SCAN predicts that IrPS (P2_13) (remark: doubtful: it includes the strain energy of another functional's geometry) has an enthalpy of formation of -0.91 eV per atom.

DD-PBE0 gives Y2Se2Te (P-3m1) a calculated smallest valence-to-conduction band gap at the same k-point of 2.252 eV.

GGA-PBEsol predicts that RuMn (P4/mmm) has a net magnetic moment μ of 0.00 μB/atom.

HSE12 predicts that Hf2N2Se (P6_3/mmc) has a calculated band gap of 1.71 eV.

GGA-PBEsol predicts that β-Ge3N4 (P63/m) has a calculated smallest valence-to-conduction band gap at the same k-point of 2.132 eV.

TM gives NbTiO4 (I-4m2) a net magnetic moment μ of 0.11 μB/atom.

PET-MAD-S 1.6+D3(BJ) (machine-learned potential) predicts that LuHAt2 (P6_3/mmc) has an enthalpy of formation of -1.12 eV per atom.

vdW-DF2 gives hcp Fe (P63/mmc) a mean atomic volume of 10.8 Å³ per atom. Measurements on Fe (Im-3m) find a volume of 11.73 Å³/atom (diffraction).